Simulation summary

When Pt3Al in Pm-3m is calculated with GGA-PBEsol (remark: without LO-TO splitting), the top zone-centre optical mode is 223 cm⁻¹.
We ran SevenNet-l3i5 (machine-learned potential) on Cu6GeGa in No. 25 (remark: without LO-TO splitting) and found that its top zone-centre optical mode is 230 cm⁻¹.
We ran PW91 on cadmium diarsenide in No. 98 ((001) plane strained biaxially by +1%) (remark: without LO-TO splitting) and found that its top zone-centre optical mode is 251 cm⁻¹.
When tantalum monoarsenide in No. 109 ((001) plane strained biaxially by -0.5%) is calculated with MACE-MPA-0 (machine-learned potential) (remark: without LO-TO splitting), the top zone-centre optical mode is 261 cm⁻¹. Measurements on unstrained TaAs (non-centrosymmetric body-centred tetragonal, I41md) find a highest zone-centre phonon of 260.9 cm⁻¹ (single crystal, 300 K, polarized Raman scattering).
When δ-tungsten monocarbide (+3.6% shear deformation between [1-100] and [11-20]) is calculated with SevenNet-0 (machine-learned potential) (remark: without LO-TO splitting), the top zone-centre optical mode is 470 cm⁻¹.
We ran GGA-PBE on ScGaZnO4 in No. 160 (remark: without LO-TO splitting) and found that its top zone-centre optical mode is 625 cm⁻¹.
We ran GFN1-xTB (tight binding) on PtS in P42/mmc (+1.8% shear strain between [110] and [001]) (remark: doubtful: it relaxed to a cell whose proportions differ from the given one's by over 8%; without LO-TO splitting) and found that its top zone-centre optical mode is 370 cm⁻¹.
We ran GGA-PBEsol on Ba2H3NO6 in P-62m (-1% uniaxial strain along [0001]) (remark: without LO-TO splitting) and found that its top zone-centre optical mode is 3666 cm⁻¹.